Compound & Space group & Case & Method & Remark & Result & expt. \\
\hline
Hg2TeSe & P3m1 & - & Stillinger-Weber (force field) & - & volume per atom 30.8 Å3/atom & - \\
TiNbTa2Si8 & C222 & 2 + 2 superlattice & PBE & - & volume per atom 14.6 Å3/atom & - \\
IrCo & P-6m2 & (3,3) superlattice & WC & - & DOS within ~0.4 eV of E_F 1.125 states/eV per atom; DOS spin polarization near E_F -11.63 %; largest local magnetic moment (spin contribution) 1.743 μ_B & - \\
CoRhNi2Cu2 & P3m1 & 1 + 1 superlattice & PBEsol & - & net magnetic moment μ 0.53 μ_B/atom & - \\
GaBIn2P4 & P-4m2 & (3,3) superlattice & PBE & - & volume per atom 20.8 Å3/atom & - \\
GeSb2S4 & - & sheet, two layers, turned 180°, S over Sb & rev-vdW-DF2 & - & DOS within ~0.2 eV of E_F 0.120 states/eV per atom; bilayer binding energy 0.328 J/m^2 & - \\
InTlCs2Cl6 & Fm-3m & (1,1) superlattice & PBE & - & calculated bandgap energy 2.50 eV & - \\
Ga2TeSe & - & 2D sheet, 2L, θ = 180°, Se-over-hollow registry & PBE+D3 & doubtful & electron affinity 3.67 eV & - \\
FeMnS2O8 & C2/m & (1,1) superlattice & PBE & - & largest local magnetic moment (spin contribution) 4.131 μ_B & - \\
NaBiTe2 & I41/amd & - & r²SCAN & - & m_e* 0.07 m_0 & - \\
SnSiO4 & F-43m & - & LDA & - & VRH Poisson's ratio 0.422; longitudinal wave velocity of the polycrystalline aggregate 7.102 km/s; polycrystalline transverse sound velocity 2.606 km/s; elastic-constant Debye temperature T_D 312.5 K & - \\
NiCoSi4 & P4/mmm & (1,1) superlattice & PBE & - & volume per atom 13.0 Å3/atom & - \\
GaInS2 & - & 2D sheet, bilayer, parallel stacking, S above a hollow site & PBE+D3(BJ) & - & bilayer binding energy 0.288 J/m^2 & - \\
AlVScAs & Pmn2_1 & - & PET-OMAD-S (machine-learned potential) & - & enthalpy of formation -0.46 eV/atom & - \\
Nb2Ti5Hf5 & Pm & (1,1) superlattice & MS2 & doubtful: it includes the strain energy of another functional's geometry & enthalpy of formation 0.08 eV/atom & - \\
Au (gold) & Fm-3m & - & LDA & - & intraband plasma frequency ω_p (isotropic average) 8.931 eV; ρ_0λ averaged over transport directions 8.340 10⁻¹⁶ Ω m² & plasma energy = 9.03 eV (by Drude fit to optical constants) \\
Th2N2BrCl & P4mm & (1,1) superlattice & PBEsol & - & direction-averaged hole mass m_h (harmonic mean) 1.093 m_0; Hill-averaged shear modulus G_H 42.96 GPa; E_Hill 108.5 GPa; frequency of the highest optical mode at Γ in the computed cell 561.0 cm^-1; VRH Poisson's ratio 0.263; longitudinal wave velocity of the polycrystalline aggregate 3.953 km/s & - \\
SiGeC6 & P-4m2 & (2,2) superlattice & PBE & - & enthalpy of formation 0.62 eV/atom & - \\
Ir6LuDyB4 & P6/mmm & (1,1) superlattice & PET-OMat-S (machine-learned potential) & - & enthalpy of formation -0.69 eV/atom & - \\
AgNi2Sn & Pmm2 & - & MACE-MPA-0 (machine-learned potential) & - & volume per atom 15.0 Å3/atom & - \\
ZrS2 & - & sheet, two layers, turned 180°, S over a deeper S & HSEsol & - & calculated bandgap energy 1.77 eV & - \\
NbWAlC & P63mc & - & PET-OMAD-S (machine-learned potential) & - & enthalpy of formation -0.32 eV/atom & - \\
SnZrS4 & P2/m & - & PBE+D3(BJ) & - & volume per atom 22.3 Å3/atom & - \\
Mo2VTiN4 & P-6m2 & (1,1) superlattice & PET-OMat-S (machine-learned potential) & - & K_0 333 GPa & - \\